Within DFT-HSE06, Pd2Pt6In (Imm2) (+2.25% biaxial strain in the (100) plane, other dimensions held) is found to have an electronic density of states near the Fermi level (within about 0.2 eV) of 0.747 states/eV per atom, a strain energy of 20.86 meV/atom and a mean in-plane normal stress in the tension-positive convention of 8.994 GPa.
Within PET-OMAD-S (machine-learned potential), zirconium palladium indium arsenide (Zr2Pd2InAs) (No. 122) is found to have a mean atomic volume of 19.9 Å^3/atom.
Mn7Ni intermetallic (No. 47) (+1.5% equibiaxial strain in (001)) was studied in SevenNet-0 (machine-learned potential), where its strain energy equals 1.523 meV/atom and its mean in-plane normal stress in the tension-positive convention equals 1.373 GPa.
Within DFT-r2SCAN, TaFePt2 intermetallic (No. 139) (up-up-down magnetic order) (remark: doubtful: the average over energy may be far from the value at the Fermi level itself, and can even change the other way) is found to have an electronic density of states near the Fermi level (within about 0.4 eV) of 0.528 states/eV per atom.
Within DFT-r2SCAN, Na2Ba2UO2S4 (No. 2) (+3% equibiaxial strain in (001)) is found to have an a-axis length of 6.580 Å, a lattice parameter b of 6.943 Å, a c-axis length of 6.669 Å, a density of 4.480 g/cc, an average nearest-neighbor distance of 2.452 Å and a min. Na–1NN distance of 2.497 Å.
niobium chromium molybdenum boride (Nb4CrMoB4) (No. 83) (in the unit cell of Nb4CrCuB4) was studied in DFT-r2SCAN, where its average nearest-neighbor distance equals 2.164 Å and its average nearest-neighbor distance at the 12-coordinate Mo site equals 2.629 Å.
TiZr2Rh4Zn (R-3m) was studied in DFT-PBEsol, where its formation enthalpy equals -0.74 eV/atom.
silver scandium gallium sulfide (Ag2ScGaS4) (No. 121) was studied in DFT-r2SCAN, where its GH equals 12.68 GPa, its Young's modulus (Voigt–Reuss–Hill average) equals 35.74 GPa, its elastic stiffness coefficient c11 equals 78.89 GPa, its elastic stiffness coefficient c12 equals 65.76 GPa and its elastic stiffness coefficient c13 equals 57.18 GPa.
TaRuCo (P63/mmc) was studied in DFT-PBEsol, where its mean atomic volume equals 13.5 Å^3/atom.
Within DFT-HSE06, Ta2MoSe4Te2 (No. 187) is found to have a computed electronic band gap of 0.00 eV.
Pd6In intermetallic (No. 148) was studied in DFT-HSE06, where its computed electronic band gap equals 0.00 eV.
Within DFT-PBEsol, cadmium beryllium titanium selenide (CdBeTiSe4) (No. 82) is found to have a computed electronic band gap of 1.28 eV.
Within PET-OMat-S (machine-learned potential), ruthenium indium oxide (RuInO4) (No. 14) (+1.5% equibiaxial strain in (001)) is found to have a mean atomic volume of 12.3 Å^3/atom.
Within MS-B86bl, TiGa7 intermetallic (No. 225) (-1% equibiaxial strain in (001)) is found to have an electronic density of states near the Fermi level (within about 0.2 eV) of 0.508 states/eV per atom.
Zr2FeAl3 intermetallic (No. 166) (AFM ↑↑↓↓) was studied in SOGGA, where its net magnetization equals 0.00 μB per atom.
Pt6NiBi intermetallic (No. 123) was studied in DFT-HSE06 (remark: doubtful), where its mean atomic volume equals 15.9 Å^3/atom.
Within DFT-PBEsol, MnSbS2Br (No. 12) (-2% equibiaxial strain in (001)) is found to have a mean atomic volume of 21.5 Å^3/atom. In experiments on unstrained MnSbS2Br (C2/m), the volume is 23.38 Å³/atom (diffraction).
indium telluride (In3Te4) (No. 166) ([11-20]–[0001] shear strain: +4.5%) was studied in BEEF-vdW, where its electronic density of states near the Fermi level (within about 0.2 eV) equals 0.212 states/eV per atom.
LaIrGa2 intermetallic (No. 63) was studied in BEEF-vdW, where its mean atomic volume equals 21.4 Å^3/atom.
Within AM05, Ti4InN3 (P63/mmc) (remark: doubtful: it includes the strain energy of another functional's geometry) is found to have a formation enthalpy of -1.69 eV/atom.
MoFeGa intermetallic (No. 107) was studied in DFT-PBEsol (remark: doubtful), where its mean atomic volume equals 12.8 Å^3/atom.
Within DFT-r2SCAN, Fe13Ir3 intermetallic (No. 123) is found to have a mean atomic volume of 12.5 Å^3/atom.
ScBr2I (P63/mmc) was studied in DFT-r2SCAN, where its electronic density of states near the Fermi level (within about 0.2 eV) equals 0.745 states/eV per atom.
Within MS1, CuAuSn (I4/mmm) (+1.2% uniaxial strain along [100]) is found to have an electronic density of states near the Fermi level (within about 0.2 eV) of 0.289 states/eV per atom.
Within HSEsol, monoclinic Pt3Si (+0.75% equibiaxial strain in (001)) is found to have an electronic density of states near the Fermi level (within about 0.2 eV) of 0.142 states/eV per atom.
Within BEEF-vdW, Ta2CSeTe (No. 156) is found to have a softest optical mode frequency at q = 0 (negative if unstable) of 84.67 1/cm.
CoPt2Cu2Al intermetallic (No. 42) was studied in DFT-PBEsol, where its formation enthalpy equals -0.03 eV/atom.
PtSe5SF2 (P1) (on the lattice of NiSe5SF2) was studied in evGW@r2SCAN, where its computed Eg^dir equals 2.656 eV.
AlAsO4 (No. 20) was studied in DFT-r2SCAN, where its mean atomic volume equals 15.2 Å^3/atom. Experimentally, AlAsO4 (P3121) has a volume of 13.63 Å³/atom (293 K, diffraction).
Within PET-OMat-S (machine-learned potential), Fe2Co5Ni intermetallic (No. 139) (under uniaxial strain of -2% in the [001] direction) is found to have a mean atomic volume of 11.0 Å^3/atom.
SrNiRuSn2 intermetallic (No. 129) was studied in DFT-r2SCAN, where its mean atomic volume equals 21.7 Å^3/atom.
strontium rhodium chloride (SrRhCl6) (No. 166) was studied in DFT-PBEsol, where its mean atomic volume equals 26.5 Å^3/atom.